1. double perovskite tricalcium tungstate: r²SCAN calculated bandgap energy 3.63 eV [lab value: band gap = 3.6 eV (powder, diffuse reflectance)]